DFT results

compound & space group & case & expt. & method & remark & result \\
\hline
Hf$_{5}$AlRh$_{4}$ & P4/mmm, tetragonal & - & - & r²SCAN & - & volume 17.4 Å^3/atom \\
SnSeO$_{5}$ & C2/c, monoclinic & under an applied pressure of 6 GPa & - & CHGNet 0.3.0 (machine-learned potential) & - & volume 13.3 Å^3/atom \\
MgSn$_{5}$S$_{6}$ & C2/m, monoclinic & - & - & HSE06 & - & formation energy -0.51 eV atom⁻¹ \\
Ti$_{2}$Fe$_{2}$RhPdAl$_{2}$ & P$\bar{4}$m2, tetragonal & - & - & r²SCAN & - & density of electronic states g(E) within roughly 0.2 eV on either side of the Fermi level 0.317 states/eV per atom; spin polarisation near the Fermi level 91.29 %; maximum local spin moment 1.173 μ_B \\
CoMgGe & P4/nmm, tetragonal & - & - & MACE-MPA-0 (machine-learned potential) & - & formation energy -0.29 eV atom⁻¹ \\
Mg$_{4}$HgTe$_{5}$ & R$\bar{3}$m, rhombohedral & - & - & r²SCAN & - & reflectivity at 589 nm 35.32 %; refractive index at a wavelength of 589 nm 3.721; k at 589 nm 0.851; refractive index at a wavelength of 193 nm 1.643; k at 193 nm 2.491 \\
Fe$_{5}$Ga & P4/mmm, tetragonal & same cell size and shape as Fe$_{5}$Si & - & PET-OMat-S (machine-learned potential) & - & bulk modulus 132 GPa \\
thortveitite-type manganese pyroarsenate & - & treated as non-magnetic & Mn2As2O7 (C2/m): volume 12.57 Å³/atom (295 K, diffraction) & r²SCAN & - & volume 12.6 Å^3/atom \\
sulfur dioxide & Aea2, orthorhombic & - & volume 18.45 Å³/atom (143 K, diffraction) & r²SCAN+D3(BJ) & - & volume 16.9 Å^3/atom \\
Sm$_{2}$MnIr$_{2}$ & C2/m, monoclinic & - & - & PBEsol & - & density of electronic states g(E) within roughly 0.4 eV on either side of the Fermi level 3.483 states/eV per atom; spin polarisation near the Fermi level 81.50 %; maximum local spin moment 5.481 μ_B \\
Mg$_{2}$Ge$_{5}$ZnO$_{8}$ & P4mm, tetragonal & - & - & LDA & - & volume 13.1 Å^3/atom \\
Ag2Zn5Al & Pbam & +1% biaxial strain in the (010) plane & - & r²SCAN & doubtful & elastic strain energy 0.928 meV atom⁻¹ \\